Computed values

When the (001) surface of tetragonal GdNbO4 (slab thickness = 5.5 Å) is calculated with HSE06, the theoretical VBM–CBM gap is 5.74 eV. Experiment gives bulk GdNbO4 (monoclinic fergusonite, C2/c) a band gap of 4.93 eV (powder, UV-vis diffuse reflectance).

When the (010) surface of MgY2HfO6 (#14) (slab thickness = 5.7 Å) is calculated with PBEsol, the specific surface energy is 1.40 J m⁻².

We ran PBEsol on Hf8Ni4AsP3 (#8) and found that its density of states within about 0.4 eV of the Fermi energy is 0.650 states/eV per atom and its alloy formation enthalpy from the P21/m parent compounds Hf2NiP and Hf2NiAs is 2.264 meV per atom.

We ran PBEsol on the point defect Fe(Ti) in CaTi2O4 (#63) (on 1 of 12 sublattice sites) and found that its substitution energy E_sub is 3.56 eV.

We ran SevenNet-0 (machine-learned potential) on BaSr2Ru3O9 (R3m) (remark: doubtful: the cell and its end members may not have kept one structure) and found that its alloy formation enthalpy from the R-3m parent compounds BaRuO3 and SrRuO3 is 0.944 meV per atom.

We ran r2SCAN on B substituting for Si (site 2 of 5) in CaSi2O5 (P-1) (1 in 8) and found that its total spin magnetic moment of the cell is 1 μB and its maximum local spin moment is 0.638 μB.

We ran optB88-vdW on the neutral point defect Ca(Au) (next to 10 Au and 2 Ca) in CaAu7 (#225) (calculated in a cell of 32 atoms) and found that its density of states within about 0.4 eV of the Fermi energy is 0.315 states/eV per atom.

When Ge substituting for Al (next to 8 Al and 4 Ti) in Ti2AgAl5 (P4/mmm) (1 in 20) is calculated with HSE06, the density of states within about 0.4 eV of the Fermi energy is 0.327 states/eV per atom.

We ran r²SCAN+D3(BJ) on the neutral point defect Sb(Ga) in GaAl2P2Sb (#44) (30-atom host supercell, chemical potentials taken from the elemental phases) (remark: doubtful: it includes the strain energy of another functional's geometry) and found that its E_form is 2.18 eV.

When Au4Al3 (I4/mmm) is calculated with r²SCAN+SOC, the density of states within about 0.2 eV of the Fermi energy is 0.123 states/eV per atom.

When Co4Se7S (#146) is calculated with PBEsol, the formation energy is -0.38 eV per atom.

We ran r2SCAN on the (100) surface of Cs2TeCl4Br2 (#139) (slab thickness = 11.3 Å) and found that its electron affinity (EA) is 3.86 eV.

When Li2Cu2TeO6 (#12) is calculated with optPBE-vdW (remark: doubtful), the theoretical largest energy gap near the Fermi level is 0.947 eV.

We ran r2SCAN on Ca3Pd2Au (P4/mmm) and found that its cell volume per atom is 22.2 A^3/atom.

We ran HISS on the (010) surface of Cd4HgSeTe4 (Cm) (9.1 Å film) and found that its theoretical VBM–CBM gap is 2.18 eV.

When the (100) surface of BaAu3Si (#107) (slab thickness = 7.0 Å) is calculated with PBEsol, the density of states within about 0.2 eV of the Fermi energy is 0.403 states/eV per atom.